Computed values

Crystal, Case, Functional, Calculated widest gap near the Fermi level [eV], Calculated gap between filled and empty levels [eV], observed
orthorhombic MnLuO₃, "Pb atom occupying a Mn lattice site (Pb_{Mn}), 12.5% Pb-doped", DFT (r2SCAN), 0.371, 0.371, "undoped MnLuO3 (P63cm): band gap 1.1 eV (single crystal, onset of optical conductivity)"